Simulation summary

* TlScF6 (thallium scandium fluoride) (space group R-3, No. 148): r2SCAN meta-GGA (remark: without LO-TO splitting) ω_max(Γ) 581 cm^-1
* NiGe (nickel germanide) (space group P2_13, No. 198): r2SCAN+SOC mean atomic volume 12.7 Å³ per atom [observed: NiGe (Pnma): volume = 13.40 Å³/atom (diffraction)]
* NbB3 (niobium boride) (space group R-3m, No. 166), on the lattice of MoB3: MACE-MPA-0 (machine-learned potential) (remark: without LO-TO splitting) ω_max(Γ) 848 cm^-1
* tetragonal LaO4V (space group I4_1/amd, No. 141), +3% uniaxial strain along [001]: DFT (PBEsol) (remark: without LO-TO splitting) ω_max(Γ) 865 cm^-1 [observed: unstrained LaO4V (P21/c): highest zone-centre phonon = 882 cm⁻¹ (single crystal, polarized Raman)]
* Bi2Br3IP2Te4 (space group Cm, No. 8): rVV10 harmonic average of the effective mass of holes over crystal directions 0.936 m_0, G_Hill 10.62 GPa, modulus of elasticity (Hill average) 27.73 GPa, highest Γ-point phonon frequency of the simulation cell 268.8 cm^-1, E_mix (ref. BiPTe2I2 and BiPTe2Br2, both Pm) 2.121 meV/atom, Poisson's ratio (Voigt–Reuss–Hill average) 0.306
* AsClTe (space group P6_3mc, No. 186), +2.4% uniaxial strain along [1-100]: PET-MAD-S 1.6+D3(BJ) (machine-learned potential) strain energy 2.516 meV/atom, uniaxial stress σ (positive in tension) 1.274 GPa
* HfPd2Cu (space group I4/mmm): r2SCAN meta-GGA (remark: without LO-TO splitting) ω_max(Γ) 198 cm^-1
* Rb2NaCaF6 (rubidium sodium calcium fluoride) (space group Fm-3m, No. 225), at 3 GPa: DFT (PBEsol) (remark: doubtful: a missing or small moment may come from starting with too little spin, or none) electronic density of states near the Fermi level (within about 0.2 eV) 1.924 states/eV per atom
* NaCuSe (sodium copper selenide) (space group P6_3/mmc, No. 194): PET-OMat-S (machine-learned potential) G_Hill 19.66 GPa, modulus of elasticity (Hill average) 50.22 GPa, stiffness matrix element C11 113.8 GPa, stiffness matrix element C12 51.18 GPa, stiffness matrix element C13 13.77 GPa, stiffness matrix element C33 32.81 GPa
* CaZnSn (space group C2/m): HSE06 hybrid DFT calculated E_gap 0.00 eV
* PbTaO3 (space group Pm-3m): r2SCAN meta-GGA (remark: without LO-TO splitting) ω_max(Γ) 549 cm^-1
* TiIrRhCu intermetallic (space group Pmmm, No. 47): SOGGA11 electronic density of states near the Fermi level (within about 0.2 eV) 0.917 states/eV per atom, ⟨vF⟩ 2.752 10⁵ m/s